DFT results

crystal  space group  case  method  remark  result  measured
MgPt2Al(100) surface  I4/mmm  4.1 Å slab  r2SCAN+rVV10  doubtful  work function φ 4.20 eV  -
FrK2As(110) surface  Fm-3m  8.8 Å slab  PBEsol  -  surface energy γ 0.28 J m⁻²  -
CaIrSn3(100) surface  I4mm  9.5 Å slab  WC  -  calculated E_gap 0.00 eV  -
YScSe2  P-3m1  (10-10) surface, 9.9 Å film  HSE06  -  calculated E_gap 0.00 eV  -
Sc2NO(010) surface  C2/c  12.5 Å slab  HSE06  -  work function φ 3.14 eV  -
ordered AlP0.2As0.2Sb0.6  Imm2  -  PET-MAD-S 1.6 (machine-learned potential)  -  modulus of rigidity (Hill average) 34.14 GPa; Young's modulus (Voigt–Reuss–Hill average) 85.78 GPa; νH 0.256; empirical Vickers hardness estimate 5.156 GPa; longitudinal acoustic velocity (polycrystalline average) 5.207 km/s; transverse wave speed cT in a polycrystalline solid 2.981 km/s  -
K2TiBr4I2  C2/m  -  PBEsol  -  orientationally averaged effective hole mass (harmonic average) 1.044 m_0; modulus of rigidity (Hill average) 3.44 GPa; Young's modulus (Voigt–Reuss–Hill average) 9.37 GPa; νH 0.364; longitudinal acoustic velocity (polycrystalline average) 2.031 km/s  -
LaRhNiSi2  P4/nmm  (100) surface, 8.2 Å film  TASK  -  work function φ 3.57 eV  -
BaMg8Al4  I4/mmm  -  r2SCAN-L  -  density of states N(E) averaged over approximately EF ± 0.4 eV 0.393 states/eV per atom  -
Hf2PdAu3(110) surface  P4mm  9.9 Å slab  HISS  -  calculated E_gap 0.00 eV  -
Rb2CdSnTe4  I-42m  -  HISS  -  calculated smallest valence-to-conduction band gap at the same k-point 2.218 eV; orientationally averaged effective hole mass (harmonic average) 0.728 m_0  -
HfCu2(11-20) surface  P6/mmm  12.7 Å slab  optB88-vdW  -  work function φ 4.61 eV  -
InAl2P2Sb  Cm  -  HSE06  -  calculated maximum gap around the Fermi energy 1.694 eV; calculated highest occupied to lowest unoccupied eigenvalue gap 1.694 eV  -
Rh2CoCu2Al5(010) surface  Amm2  8.3 Å slab  PBEsol  -  work function φ 4.76 eV  -
Rh4Co  C2/m  -  r²SCAN  -  minimum atomic pair distance r_min 2.605 Å  -
Sc6RuP2  P31m  Sc-site Hf (11-fold site), 1 in every 18 substituted  HSE12s  -  density of states N(E) averaged over approximately EF ± 0.4 eV 0.604 states/eV per atom  -
TiNb2Sb  P4_2/mmc  -  HSE12  -  density of states N(E) averaged over approximately EF ± 0.4 eV 0.715 states/eV per atom  -
NiV2O6  Amm2  -  PBEsol+DMFT  -  largest lasting magnetic moment of any d shell in the paramagnetic regime 1.813 Bohr magnetons; largest equal-time local magnetic moment of any d shell 1.875 Bohr magnetons  -
Sc8Ag3AuHg2Al2  Cm  -  HSE12  -  calculated E_gap 0.00 eV  -
MgSc3Ru2  P4/mmm  (110) surface, 6.8 Å film  vdW-DF2  -  density of states N(E) averaged over approximately EF ± 0.2 eV 0.950 states/eV per atom  -
ZnHg3S2Se2  C2  -  PBEsol  -  density 7.267 g/cm^3; mean nearest-neighbour distance 2.443 Å; a-axis lattice constant 13.09 Å; length of lattice vector b 5.889 Å; c-axis length 5.881 Å; lattice angle β of the conventional cell 116.3 deg  -
ordered Mg0.5Zn1.5Ga  Immm  Mg-site Ca, 1 in every 6 substituted  r²SCAN  -  a-axis lattice constant 4.176 Å; length of lattice vector b 7.740 Å; c-axis length 12.66 Å; average bond length at the dopant site (15 nearest neighbors) 3.082 Å; relative change in mean atomic volume 1.249 %  -
Rh3Cu7  C2/m  (100) surface, 12.9 Å film  PBEsol  -  surface energy γ 2.42 J m⁻²  -
A15 elemental iron(001) surface  Pm-3n  7.2 Å slab  HSE06  -  calculated E_gap 0.00 eV  bulk Fe (Im-3m): band gap = 0 eV (a metal, no gap)
Ga4AlN4P  Imm2  neutral P vacancy, supercell size: 50 atoms  r²SCAN  -  average outward movement of the atoms coordinating the defect site -0.192 Å; greatest distance moved by any host atom 0.420 Å  -
Tl4InBr5  I4/m  -  PBEsol  -  lowest zone-center optical phonon frequency (negative if imaginary) 13.16 cm⁻¹  -
Zr3FeN  Cmcm  Fe-site Ga, 1 in every 6 substituted  MACE-MPA-0 (machine-learned potential)  -  ΔE_sub -0.66 eV  -
Ti4Mo3(110) surface  C2/m  8.0 Å slab  HSE06  -  calculated E_gap 0.00 eV  -
MgPb3S4  C2/m  Mg-site Sb, 1 in every 6 substituted  PET-OMat-S (machine-learned potential)  -  ΔE_sub 2.44 eV  -
Sn2Ge3Se2Te3  R3m  neutral Se-on-Te antisite (next to 3 Ge), 40-atom cell  TPSSh  doubtful  calculated maximum gap around the Fermi energy 0.517 eV; calculated highest occupied to lowest unoccupied eigenvalue gap 0.517 eV  -
ordered Sr0.5Ca0.5O  I4_1/amd  -  MACE-MPA-0 (machine-learned potential)  -  bulk modulus B0 93 GPa  -
Sr2CaAu  Cmcm  Ca-site Na, 1 in every 6 substituted  PET-OMat-S (machine-learned potential)  -  ΔE_sub 0.28 eV  -